Calculated properties

[PET-MAD-S 1.6 (machine-learned potential)] tantalum tungsten molybdenum arsenide TaW2MoAs4 [Pmm2, No. 25]: cell volume per atom = 16.5 Å^3/atom
[DFT-HSE06] Sc3Co2Ga [P4/mmm], -1.2% uniaxial strain along [001]: N(E) within ~0.2 eV of EF = 0.336 states/eV per atom, spin polarization near the Fermi level = 30.45 %, maximum site-projected spin moment = 1.654 μB, strain-induced change in total energy = 1.174 meV atom⁻¹, applied uniaxial stress (σ > 0 for tension) = -1.671 GPa
[PET-OMat-S (machine-learned potential)] NbZr3CN3 [Pmm2, No. 25]: enthalpy of formation = -1.45 eV atom⁻¹
[DFT-PBEsol] ordered CuGa0.5Al0.5Te2 [I-42m, No. 121] (remark: doubtful: the gap is so narrow that the bands may be inverted): reciprocal of the direction-averaged inverse hole effective mass = 0.126 m0
[RPA@r2SCAN] Zr-Mo-Au compound Zr2MoAu [P4/mmm, No. 123]: enthalpy of formation = -0.32 eV atom⁻¹
[HISS+SOC] ordered Ga1.5Al0.5NP [Cm, No. 8]: calculated Eg = 1.39 eV
[DFT-PBEsol] ordered CdS0.8Te0.2 [I-4m2, No. 119]: minimum optical phonon frequency ω_min at the Γ point (imaginary modes negative) = 29.72 cm⁻¹
[DFT-HSE06] strontium platinum oxide SrPtO3 [Imma, No. 74], (100)-plane biaxial strain: -1% (remark: without LO-TO splitting): highest phonon wavenumber at q = 0 (without LO–TO splitting) = 720 cm⁻¹
[DFT-HSE06] MgZn3S3Se [Amm2]: enthalpy of formation = -1.09 eV atom⁻¹
[DFT-PBEsol] ordered Ga0.75Al0.25Sb [Amm2, No. 38] (remark: without LO-TO splitting): highest phonon wavenumber at q = 0 (without LO–TO splitting) = 320 cm⁻¹
[PET-OMAD-S (machine-learned potential)] Hf-Pt-Pd-Ag compound HfPtPdAg [I-4m2, No. 119]: GH = 75.86 GPa, VRH-averaged elastic modulus E = 199.9 GPa, second-order elastic constant C11 = 237.6 GPa, second-order elastic constant C12 = 144.4 GPa, second-order elastic constant C13 = 153.3 GPa, second-order elastic constant C33 = 275.9 GPa
[DFT-HSE06] KZnP [P63/mmc]: crystallographic density Dx = 3.038 g/cc, avg. NN distance rNN = 2.734 angstrom, cell length a = 4.091 angstrom, lattice parameter c = 10.22 angstrom, mean distance between the potassium site and the 12 closest atoms = 3.479 angstrom; vs experimental value: a = 4.09, c = 10.14 Å (diffraction)
[MS0] L12 CrPd3 [Pm-3m], -0.5% uniaxial strain along [001]: N(E) within ~0.4 eV of EF = 1.036 states/eV per atom, maximum site-projected spin moment = 3.349 μB, strain-induced change in total energy = 0.104 meV atom⁻¹, applied uniaxial stress (σ > 0 for tension) = -0.574 GPa
[AM05] lanthanum copper germanide La2Cu3Ge [Pmm2, No. 25]: cell volume per atom = 20.8 Å^3/atom
[SCAN+rVV10] Cs2CN2 [C2/m, No. 12]: reciprocal of the direction-averaged inverse hole effective mass = 1.835 m0
[HSEsol] Ag2CdPbTe4 [I-42m]: calculated Eg = 0.00 eV
[r2SCAN+D3(BJ)] bismuth selenide Bi2Se3 [P-3m1, No. 164]: cell volume per atom = 29.5 Å^3/atom; vs experimental value: Bi2Se3 (R-3m): volume 28.38 Å³/atom (diffraction)
[PET-MAD-S 1.6 (machine-learned potential)] CsCl-type RhZn, fixed RhAl cell (remark: without LO-TO splitting): highest phonon wavenumber at q = 0 (without LO–TO splitting) = 221 cm⁻¹
[DFT-PBEsol] La-Nb-Ru compound LaNb2Ru3 [P4/mmm, No. 123], (100)-plane biaxial strain: +0.8%: minimum optical phonon frequency ω_min at the Γ point (imaginary modes negative) = 57.04 cm⁻¹
[DFT (LDA)] Ba3Se2Te [P-3m1, No. 164]: minimum optical phonon frequency ω_min at the Γ point (imaginary modes negative) = 61.34 cm⁻¹
[DFT-HSE06] Nb-V compound NbV5 [Cmmm, No. 65]: N(E) within ~0.2 eV of EF = 1.137 states/eV per atom
[PET-OMat-S (machine-learned potential)] Hg4STe3 [R3m]: B0 = 35 GPa
[SevenNet-0 (machine-learned potential)] ordered Cd0.6Hg0.4Se0.2Te0.8 [R3m, No. 160]: minimum optical phonon frequency ω_min at the Γ point (imaginary modes negative) = 16.09 cm⁻¹
[r2SCAN-L] zinc silicide Zn3Si [P63/mmc, No. 194] (remark: doubtful: it relaxed to a cell whose proportions differ from the given one's by over 8%): cell volume per atom = 15.9 Å^3/atom
[LDA (VWN)] silver indium antimonide AgInSb [Fmmm, No. 69]: N(E) within ~0.2 eV of EF = 0.427 states/eV per atom
[SevenNet-0 (machine-learned potential)] In4Sb3Se [I-42m, No. 121]: second-order elastic constant C44 = 8.87 GPa, Poisson's ratio (Voigt–Reuss–Hill average) = 0.383, longitudinal wave speed cL in a polycrystal = 2.921 km s⁻¹, shear sound speed (polycrystalline) = 1.273 km s⁻¹, Debye temperature from elastic constants = 129.4 K
[DFT-PBEsol] ordered Al0.75In0.25P0.25As0.25Sb0.5 [Amm2, No. 38] (remark: without LO-TO splitting): highest phonon wavenumber at q = 0 (without LO–TO splitting) = 380 cm⁻¹
[optB88-vdW] HfVSe2Te2 [P-6m2, No. 187], fixed HfMoSe2Te2 cell: magnetization M = 0.18 μB per atom
[DFT-HSE06] Pt-Pd-Al compound Pt2PdAl [Fmmm, No. 69]: N(E) within ~0.2 eV of EF = 0.410 states/eV per atom
[DFT-HSE06] zirconium germanide ZrGe2 [Fddd, No. 70]: N(E) within ~0.2 eV of EF = 0.267 states/eV per atom
[DFT (LDA)] scandium gallium aluminum nitride Sc3GaAl2N6 [P-3m1, No. 164]: enthalpy of formation = -1.73 eV atom⁻¹
[DFT-HSE06] francium platinum oxide FrPtO2 [Cmcm, No. 63]: enthalpy of formation = -0.82 eV atom⁻¹